First-principles data

## Ni₈ScB₁₅O₃₂ (P1)
r2SCAN+U results
atomic volume: 8 Å^3/atom

## LuSc2 (Cmcm)
r2SCAN+rVV10 results
atomic volume: 26 Å^3/atom

## silicon monotelluride (R3̄m)
r2SCAN+rVV10 results
atomic volume: 26 Å^3/atom

## Ti₁₅PtSi₁₆ (Cm)
r2SCAN meta-GGA results
atomic volume: 15 Å^3/atom

## Ba2Ga (I4/mmm)
vdW-DF3-opt2 results
atomic volume: 41 Å^3/atom

## full-Heusler Cu₂MnSn
r2SCAN meta-GGA results
atomic volume: 15 Å^3/atom
lab value: volume 14.72 Å³/atom (diffraction)

## NaInSe₂ (R3̄m)
r2SCANh results
atomic volume: 24 Å^3/atom
lab value: volume 23.79 Å³/atom (diffraction)

## HfNb₆Mo₂ (C2/m)
r2SCAN meta-GGA results
atomic volume: 18 Å^3/atom

## Sr₂(O₂)F₂ (C2/m)
r2SCAN meta-GGA results
atomic volume: 16 Å^3/atom

## W₃I₇ (P2₁/c)
r2SCAN meta-GGA results
atomic volume: 40 Å^3/atom

## alpha2-Ti₃Ga
r2SCAN+rVV10 results
atomic volume: 16 Å^3/atom
lab value: volume 16.54 Å³/atom (diffraction)

## PbDy₂Te₄ (P2/m)
r2SCAN+rVV10 results
atomic volume: 35 Å^3/atom